Computed values

magnesium nickel silver germanide MgNi2AgGe2 (#31), (100) surface plane, 8.1 Å film / GGA-PBE / mean nearest-neighbor separation: 2.471 Å / slab thickness between the outermost nuclei: 6.578 Å / min. internuclear distance: 2.304 Å
silver sulfide Ag2S (#63), antimony at the sulfur position (Sb_S), 1 in 8 / SCAN (remark: doubtful) / net magnetic moment of the simulation cell (spin only): 0.001 μB / largest local magnetic moment (spin contribution): 0.000 μB
monoclinic HfO2(010) surface, 5.2 Å film / GGA-PBEsol / CBM depth below vacuum: 1.85 eV [lab value: HfO2 (phase not stated): electron affinity 2.7 eV]
Fe (#225) / WC (remark: doubtful) / net magnetic moment μ: 0.00 μ_B/atom [lab value: Fe (bcc, Im-3m): saturation moment per atom 2.2 μB]
ordered MgS0.25Se0.75(11-20) surface (#187), 6.7 Å film / GGA-PBEsol / ionization potential: 5.56 eV
In3NP2(11-20) surface (#156), 3.9 Å film / HSE06+D3(BJ) / ionization potential: 6.01 eV
tantalum molybdenum oxide Ta2Mo2O11 (#166), nanosheet, 1 layer / GGA-PBE (remark: doubtful: it includes the strain energy of another functional's geometry) / formation enthalpy: -2.38 eV/atom
La3Se2S (#71) / GGA-PBE / density of states N(E) averaged over approximately EF ± 0.4 eV: 0.591 states/eV per atom / Drude ħω_p (rms average over x, y and z): 4.853 eV / directionally averaged resistivity–mean free path product: 13.45 10⁻¹⁶ Ω m² / alloy formation enthalpy from the Fm-3m parent compounds LaS and LaSe: 6.933 meV atom⁻¹